| Compound | Space group | System | measured | Method | Theoretical band gap [eV] |
|---|---|---|---|---|---|
| VReS2Te2 | P-6m2 | on the lattice of MoReS2Te2 | - | LDA | 0.00 |
| AgTaO3 | Pm-3m | -2% biaxial strain in the (001) plane | - | GW (G0W0@PBE) | 2.74 |
| ordered MgBr1.5I0.5 | P3m1 | under 1 GPa pressure | - | GW (G0W0@LDA) | 4.74 |
| Hf2GeTiO8 | P-42m | - | - | LDA | 2.73 |
| CuAu-I ordered Ga0.5In0.5As | - | +0.5% biaxial strain parallel to (001) | Ga0.5In0.5As (alloy): band gap = 0.8 eV (polycrystal, 100 K, direct, n = 5e16 to 2.5e18 cm-3, photoconductivity) | r²SCAN | 0.27 |
| Hf2Ge3O10 | C2/m | - | - | HSE06@PBE | 3.16 |
| ZnGaPS | R3m | - | - | r²SCAN | 2.31 |
| zinc-blende SiC | - | +1.5% biaxial strain parallel to (110) | unstrained SiC (β (cubic, 3C), F-43m): band gap = 2.3 eV | GW (G0W0@PBE) | 1.99 |
| GeSi5 | Cm | -1.2% biaxial strain parallel to (001) | - | PBE0@PBE | 1.49 |
| Sr2HfSnO6 | Fm-3m | under 4 GPa pressure | - | r²SCAN | 5.10 |
| ordered Mg0.5Cd0.5Se | P3m1 | - | - | HSE06@PBE | 2.34 |
| 4H-SnS2 | P6_3mc | - | band gap = 2.22 eV (4-layer polytype, optical absorption) | HSEsol | 1.86 |
| InGa2AlP4 | Pm | +1.5% biaxial strain in the (010) plane, other dimensions held | - | GLLB-SC | 1.71 |
| Pb3AsPO8 | R3m | - | - | r²SCAN | 3.66 |
| HfSnS2Se2 | P3m1 | - | - | rev-vdW-DF2 | 0.39 |
| PbSnTe2 | R-3m | - | - | PBEsol0 | 1.24 |